ZnSiSb₂ (R3m) | DFT-PBE | volume 28.6 Å³ per atom
CdMnCl4 (P2/m) | rev-vdW-DF2 | volume 23.8 Å³ per atom
CoNiSi₄ (I4₁/amd) | DFT-PBEsol | volume 12.6 Å³ per atom
NiAs-type PtBi | PET-OMat-S (machine-learned potential) | volume 23.6 Å³ per atom [measured: volume 22.13 Å³/atom (diffraction)]